DFT results

hexagonal La$_{2}$O$_{2}$S by DFT (PBEsol) => cell length a 4.018 Å, c 6.874 Å [experiment: a = 4.052, c = 6.946 Å (hexagonal, powder, XRD Rietveld refinement)]
defect chalcopyrite HgIn2Te4 (space group I-4) by LAK => cell length a 6.495 Å, c 12.839 Å [experiment: a = 6.186, c = 12.37 Å (defect chalcopyrite (uncertain), 298 K)]
trirutile NiO$_{6}$Ta$_{2}$ by revPBE+D3 (remark: D3 may have made this false; in its own antiferromagnetic order) => net magnetization 0.0 μ_B/atom
Ruddlesden–Popper O$_{7}$Sr$_{3}$Ti$_{2}$ by SCAN => cell length a 3.890 Å, c 20.315 Å [experiment: a = 3.899, c = 20.308 Å (Ruddlesden-Popper n=2)]
Gd2O3 (space group Ia-3) by DFT-LDA => formation enthalpy -3.8 eV atom⁻¹ [experiment: formation enthalpy -1819.6 kJ/mol (298.15 K)]
FeB-type SiTh by MS2 => cell length a 7.969 Å, cell length b 4.056 Å, c 5.843 Å [experiment: a = 7.88, b = 4.15, c = 5.89 Å (diffraction, on the paper's own axes)]
C15 V$_{2}$Zr by DFT (PBE) => formation enthalpy 0.0 eV atom⁻¹
orthorhombic CuK$_{2}$NbS$_{4}$ (space group Fddd, no. 70) by r2SCAN+rVV10 => calculated E$_{g}$ 2.2 eV
rutile-type F$_{2}$Mn by SCAN (remark: in its own antiferromagnetic order) => net magnetization 0.0 μ_B/atom
orthorhombic C$_{3}$Fe$_{7}$ (space group Pnma, no. 62) by optB86b-vdW => Fe spin moment 1.82 μB
millerite (NiS) (space group R3m) by r2SCAN+D4 (remark: in its own antiferromagnetic order) => net magnetization 0.0 μ_B/atom
B2 ScRu (space group Pm-3m) by MACE-MPA-0 (a learned potential that was trained on PBE), at its own relaxed structure and not DFT's => formation enthalpy -0.5 eV atom⁻¹ [experiment: formation enthalpy -89 kJ/mol (powder, direct synthesis calorimetry)]